{"compound": "monoclinic Rb4Mg4RhBi3", "space_group": "C2/m", "method": "r2SCAN", "shear modulus [GPa]": 12, "Young's modulus [GPa]": 29}
{"compound": "monoclinic Co3Ni2Pt4", "space_group": "C2/m", "method": "r2SCAN", "volume [Å³ per atom]": 13.1}
{"compound": "tetragonal NiCu2Be2(105) surface", "space_group": "I4/mmm", "system": "spin-restricted", "method": "r2SCAN", "surface energy [J/m²]": 2.11}
{"compound": "orthorhombic BaYCuS3", "space_group": "Cmcm", "method": "r2SCAN", "electronic permittivity by r2SCAN": 6.03}
{"compound": "orthorhombic LiSr4AgAs2Te2", "space_group": "Pmmn", "method": "a fit to the RPA's screening (on r2SCAN's bands)", "inverse range of the screening [Å⁻¹]": 1.17}
{"compound": "trigonal Ca10AgO2(PO4)6", "space_group": "P-3", "method": "r2SCAN", "shear modulus [GPa]": 45, "Young's modulus [GPa]": 115}
{"compound": "BeV2Si21O48", "space_group": "C2", "method": "r2SCAN+rVV10", "volume [Å³ per atom]": 12.4}
{"compound": "tetragonal InBi3", "space_group": "I-42d", "method": "r2SCAN+rVV10", "volume [Å³ per atom]": 31.4}
{"compound": "trigonal CsCaSiTe3", "space_group": "P-31m", "method": "r2SCAN+rVV10", "shear modulus [GPa]": 12, "Young's modulus [GPa]": 30}
{"compound": "rhombohedral ScInTe2(10-14) surface", "space_group": "R-3m", "method": "r2SCAN+rVV10", "work function [eV]": 3.57}
{"compound": "cubic Mg12Zn3GeSe16(310) surface", "space_group": "I-43m", "method": "r2SCAN", "surface energy [J/m²]": 0.73}
{"compound": "Zr4O2N3", "space_group": "R-3m", "system": "(0001) surface, sites: 1", "method": "RPA, on RPBE's structures", "remark": "relaxed again to a c axis 20% longer than its try's", "adsorption energy of H in the RPA [eV]": 0.78}
{"compound": "triclinic KHg4Ga5S12", "space_group": "P1", "method": "r2SCAN", "volume [Å³ per atom]": 23.8}
{"compound": "orthorhombic PbI2", "space_group": "Pnnm", "experiment": "PbI2 (CdI2 type, P-3m1): shear modulus 6.59 GPa (298 K, Hill average of single-crystal elastic constants, Brillouin scattering)", "method": "r2SCAN+rVV10", "shear modulus [GPa]": 6, "Young's modulus [GPa]": 18}
{"compound": "monoclinic TeO2F2", "space_group": "P21/c", "method": "r2SCAN", "volume [Å³ per atom]": 12.9}
{"compound": "tetragonal ordered Mg0.2Zn0.8S", "space_group": "I-4m2", "method": "a hybrid's calculation of manganese's light (HSE06 ΔSCF on r2SCAN+U's structure, scaled to measurement)", "energy of Mn²⁺'s emission [eV]": 2.12}